DFT results

r²SCAN+SOC predicts that the hexagonal Mo2NbTiN4 (11-20) surface (P-6m2, No. 187) (7.1 Å thin film) has a density of states within about 0.2 eV of the Fermi energy of 0.512 states/eV per atom. PBEsol+SOC gives the (11-20) surface of BaReF6 (R-3m) (3.7 Å film) a net magnetization of 0.4 μB per atom. DFT (r2SCAN) gives the tetragonal Cu3Au4 (100) surface (I4/mmm, No. 139) (5.8 Å thin film) a theoretical energy gap of 0.0 eV. hybrid DFT (HSE06) gives the monoclinic SnSr2O2S2 (010) surface (C2/m, No. 12) (3.8 Å thin film) an average nearest-neighbor distance ⟨dNN⟩ of 2.181 Å, an extent of the slab's atomic coordinates along the surface normal of 3.858 Å and a minimum distance between any two atoms of 1.966 Å. PET-OMat-S (machine-learned potential) predicts that the (010) surface of In3GaPAs3 (Cm) (10.5 Å film) has a surface energy σ of 0.5 J/m^2. DFT (PBEsol) predicts that a neutral Pt vacancy in Sr2PtPd3 (R-3m) (24-atom cell, from the pure elements) has a defect formation enthalpy ΔHf of 2.3 eV. DFT (LDA) gives a two-dimensional structure of monoclinic ordered Hf0.5Ti0.5S0.5Se1.5 (Pm, No. 6) (layer number N = 1) a WF of 5.6 eV. HSE12 predicts that a Ga-on-Al substitution (site 4 of 4) in trigonal Al8Mg3Ca (P3m1, No. 156) (1/24 substitution) has a density of states within about 0.4 eV of the Fermi energy of 0.359 states/eV per atom. DFT (LDA) predicts that a two-dimensional structure of orthorhombic BiSbSe3 (Pmn2_1, No. 31) (2 layers thick) has a cleavage energy Ecl of 0.3 J/m^2. DFT (r2SCAN) gives triclinic ZnLi2SiSeSTe2 (P1, No. 1) a volume per atom of 24 Å³/atom. DFT (PBEsol) predicts that monoclinic ordered Ga0.4Al0.6Sb0.4P0.6 (Cm, No. 8) has a directional harmonic mean hole mass ⟨1/mh*⟩⁻¹ of 0.301 m0 and a ΔH_mix relative to Ga2Al3Sb5 (Cm) and Ga2Al3P5 (Cm) of 26.76 meV per atom. hybrid DFT (HSE06) gives monoclinic Al4N3P (Pm, No. 6) a theoretical energy gap of 1.5 eV. When InP0.6As0.4 (alloy, F-43m) is measured, the band gap is 0.93 eV (film, 4 K, photoluminescence). hybrid DFT (HSE06) predicts that the rhombohedral ordered InP0.6As0.4 (11-20) surface (R-3m, No. 166) (5.8 Å thin film) has a theoretical energy gap of 0.0 eV. LDA+U+SOC predicts that the triclinic CuGd3O6 (110) surface (P-1, No. 2) (5.9 Å thin film) has a maximum local spin moment of 6.813 μB and a maximum absolute site-resolved orbital moment m_orb of 0.014 μB. hybrid DFT (HSE06) gives the trigonal Ir2YO6 (11-20) surface (P-31m, No. 162) (5.2 Å thin film) (remark: not the ground state) a VBM depth below vacuum of 6.1 eV. rSCAN predicts that hexagonal Ca3TeC3 (P-6m2, No. 187) has a volume per atom of 20 Å³/atom. r²SCAN+SOC predicts that tetragonal HfSc3Mg2 (P4/mmm, No. 123) has a volume per atom of 23 Å³/atom. DFT (PBEsol) predicts that the (100) surface of SrPt2GaGe (P4/nmm) (6.5 Å film) has a surface energy σ of 1.0 J/m^2. r²SCAN+SOC predicts that the (110) surface of Ca2PdIn (P4/mmm) (9.9 Å film) has a WF of 3.0 eV. DFT (LDA) gives a two-dimensional structure of monoclinic ordered In0.5Ga0.5S0.75Se0.25 (Cm, No. 8) (layer number N = 1) (remark: doubtful: it includes the strain energy of another functional's geometry) a heat of formation of -0.6 eV per atom. hybrid DFT (HSE06) predicts that a neutral Hf vacancy in BaPbHf2O6 (Amm2) (40-atom cell) has a theoretical maximum gap around the Fermi energy of 2.907 eV and a theoretical E_LUMO − E_HOMO of 1.515 eV. rVV10 gives a two-dimensional structure of monoclinic Sb6S4Te5 (Cm, No. 8) (2 layers thick) (remark: doubtful) a VBM depth below vacuum of 5.1 eV. MACE-MPA-0 (machine-learned potential) predicts that an In-on-Ga substitution (site 6 of 6) in monoclinic Ga6NP2As3 (Pm, No. 6) (1/12 substitution) has a substitutional energy of 0.7 eV. MACE-MPA-0 (machine-learned potential) predicts that a Bi-on-Au substitution in tetragonal Au2Ti (I4/mmm, No. 139) (1/18 substitution) has a substitutional energy of 1.9 eV. DFT (r2SCAN) predicts that the tetragonal SnIn8 (001) surface (I4/mmm, No. 139) (5.0 Å thin film) (remark: doubtful) has a density of states within about 0.2 eV of the Fermi energy of 0.642 states/eV per atom. hybrid DFT (HSE06) gives triclinic PdPt2Ir3 (P-1, No. 2) a density of states within about 0.4 eV of the Fermi energy of 0.887 states/eV per atom. DFT (PBEsol) predicts that an As-on-Ti substitution in lithium niobate-type TiMgO3 (1/8 substitution) (remark: doubtful: two programs disagree under PBEsol) has a total spin moment per cell of 0.481 μB. hybrid DFT (HSE06) gives Zr substituting for Nb in SrNbIr (P4/nmm) (1 in 8) a substitutional energy of -0.6 eV. MACE-MPA-0 (machine-learned potential) gives Li3PS2O2 (Fmm2) (remark: doubtful: it relaxed to a cell whose proportions differ from the given one's by over 8%) a highest Γ-point phonon frequency of the simulation cell of 996.7 cm^-1 and a ΔH_mix relative to Li3PO4 (I-42m) and Li3PS4 (I-42m) of 96.47 meV per atom. Experimentally, undoped InAs (F-43m) has a band gap of 0.36 eV. DFT (r2SCAN) predicts that a Nb-on-In substitution in InAs (6.25% Nb substitution) has a theoretical maximum gap around the Fermi energy of 0.360 eV and a theoretical E_LUMO − E_HOMO of 0.000 eV. PBEsol+DMFT gives the rhombohedral Ni2CoFe2 (10-11) surface (R-3m, No. 166) (8.5 Å thin film) a highest long-lived on-site d-electron moment in the paramagnetic (PM) phase of 2.596 μB and a largest instantaneous d-electron local moment of 2.795 μB. DFT (PBEsol) gives a Co-on-Ru substitution in FeSi-type RuGe (1/16 substitution) a substitutional energy of 0.3 eV.